DFT results

trigonal INP4 [P3m1] by LDA -> volume 18.8 Å³ per atom
trigonal CdSe2Zn [P3m1], at a pressure of 4 GPa by Stillinger-Weber (force field) -> volume 23.6 Å³ per atom
rhombohedral LiNaO6Ta2 [R3] by SevenNet-l3i5 (machine-learned potential) -> volume 12.5 Å³ per atom
tetragonal Ba2HfO6Pb [P4/mmm], +1.2% [001] uniaxial strain by r2SCAN -> volume 15.2 Å³ per atom
tetragonal Al2BaO6Zr [P4/mmm] by PBEsol -> volume 10.4 Å³ per atom
orthorhombic F3N3Pb2Sn2 [Pmmm] by r2SCAN -> volume 14.6 Å³ per atom
monoclinic GeSi5 [Cm], ε_biax = +1.2% in the (001) plane by PET-OMAD-S (machine-learned potential) -> volume 22.3 Å³ per atom
orthorhombic F9InSc2 [Cmmm] by PBEsol -> volume 16.7 Å³ per atom
Sc3CoC4 [Immm] by SevenNet-0 (machine-learned potential) -> volume 11.2 Å³ per atom [experimental value: volume = 11.11 Å³/atom (293 K, diffraction)]
trigonal S3SnTaTe [P3m1] by optB88-vdW -> volume 23.6 Å³ per atom
Y6Fe4Pd13 [Im-3m] by PBE -> volume 18.7 Å³ per atom
monoclinic Nb2NiO8Sn [C2/m], ε_biax = -1% in the (001) plane by PBE -> volume 13.8 Å³ per atom
rhombohedral Bi2NaZn4 [R-3m] by PBE -> volume 22.1 Å³ per atom
MoSSe [P-6m2] by GFN1-xTB (tight binding) (remark: doubtful: it relaxed to a cell whose proportions differ from the given one's by over 8%) -> volume 19.0 Å³ per atom
zinc-blende FeN [F-43m], at a pressure of 6 GPa by r2SCAN (remark: doubtful) -> volume 9.1 Å³ per atom [experimental value: FeN (F-43m) at ambient pressure: volume = 9.99 Å³/atom (diffraction)]
trigonal C2SiTi [P3m1] by r2SCAN -> volume 11.7 Å³ per atom
simple cubic Sn by PBE -> volume 29.3 Å³ per atom [experimental value: Sn (I41/amd): volume = 27.05 Å³/atom (diffraction)]
trigonal SeTeZn2 [P3m1] by PBE+D3(BJ) -> volume 25.7 Å³ per atom
orthorhombic GeNbSiW [Pmm2] by MS2 -> volume 15.7 Å³ per atom
tetragonal MgSi8Ti11 [P4/m] by PET-OMat-S (machine-learned potential) -> volume 15.4 Å³ per atom
body-centered cubic Au by PBEsol -> volume 17.0 Å³ per atom [experimental value: Au (Fm-3m): volume = 16.88 Å³/atom (293 K, diffraction)]
hexagonal Br2Cs3F [P-6m2] by PBE -> volume 42.5 Å³ per atom
tetragonal CoIn3Sm [P4/mmm] by PBE -> volume 21.9 Å³ per atom
orthorhombic O5SbTa [Cmcm], at a pressure of 4.5 GPa by PET-MAD-S 1.6 (machine-learned potential) -> volume 17.1 Å³ per atom
rhombohedral CaCdLi4Sn2 [R-3m] by PBE -> volume 20.6 Å³ per atom
trigonal CuPt [P3m1], ε_biax = +0.75% in the (0001) plane by r2SCAN -> volume 13.8 Å³ per atom
orthorhombic Ce [Cmcm] by LDA -> volume 22.8 Å³ per atom [experimental value: Ce (Fm-3m): volume = 34.37 Å³/atom (diffraction)]
tetragonal GeSi2 [I-4m2], -2% [001] uniaxial strain by Tersoff (force field) -> volume 20.7 Å³ per atom
orthorhombic N3Sc2Y [Cmcm], -1.5% [010] uniaxial strain by PET-OMat-S (machine-learned potential) -> volume 14.8 Å³ per atom
orthorhombic GeMgN2 [Pna2_1], ε_biax = +1% in the (100) plane by PET-MAD-S 1.6 (machine-learned potential) -> volume 11.9 Å³ per atom
cubic AgF6KV [F-43m] by PBE -> volume 17.8 Å³ per atom
rhombohedral C4NbZr3 [R-3m], ε_biax = +1% in the (0001) plane by PBEsol -> volume 12.4 Å³ per atom